LDA run on rock-salt AgBr (Fm-3m) finished: volume = 21.7 Å³ per atom [measured: volume 24.04 Å³/atom (diffraction)]
SevenNet-l3i5 (machine-learned potential) run on La3Mg (Pm-3m) finished: volume = 33.7 Å³ per atom